First-principles data

| formula | symmetry | case | functional | remark | result | measured |
|---|---|---|---|---|---|---|
| InNiCu2Sn8 | I4/mmm | - | optB86b-vdW | doubtful: it includes the strain energy of another functional's geometry | energy of formation 0.01 eV/atom | - |
| zinc-blende ZnS | F$\bar{4}$3m | -1% biaxial strain in the (111) plane | PET-MAD-S 1.6 (machine-learned potential) | - | mean lattice thermal conductivity at 300 K 46.37 W/(m K); lattice thermal conductivity across the c axis at 300 K 43.87 W/(m K); lattice thermal conductivity along the c axis at 300 K 51.36 W/(m K); mean lattice thermal conductivity at 300 K with a single isotope of each element 54.32 W/(m K) | ZnS (cubic, F-43m): thermal conductivity = 27 W/(m K) (single crystal, undoped); unstrained ZnS (F-43m): thermal conductivity = 27 W/(m K) (300 K) |
| monoclinic Fe$_{5}$Ru | C2/m | - | MACE-MPA-0 (machine-learned potential) | - | shear modulus (Hill average) 83.22 GPa; Young's modulus (Hill average) 217.1 GPa; Poisson's ratio (Hill average) 0.304; longitudinal speed of sound in a polycrystal 5.877 km/s; transverse speed of sound in a polycrystal 3.116 km/s; elastic Debye temperature 449.4 K | - |
| trigonal ordered Sn$_{0.0625}$Ge$_{0.75}$Si$_{0.1875}$ | P3m1 | - | HISS | - | volume 22.6 Å³/atom | - |
| tetragonal Ca$_{4}$La$_{4}$IrRu | I4/mmm | +0.5% biaxial strain in the (001) plane | PET-OMat-S (machine-learned potential) | without LO-TO splitting | top optical phonon 216 cm-1 | - |
| orthorhombic Cs$_{2}$Rb$_{2}$AuI$_{3}$ | Cmmm | - | r2SCAN | - | volume 52.6 Å³/atom | - |
| rhombohedral TiNBr | R$\bar{3}$m | on the lattice of ZrNBr | DD-r2SCANH+SOC | - | calculated band gap 2.18 eV | - |
| rhombohedral Zr$_{2}$Co$_{3}$Al | R$\bar{3}$m | - | vdW-DF3-opt1 | - | density of states within about 0.4 eV of the Fermi level 1.010 states/eV per atom | - |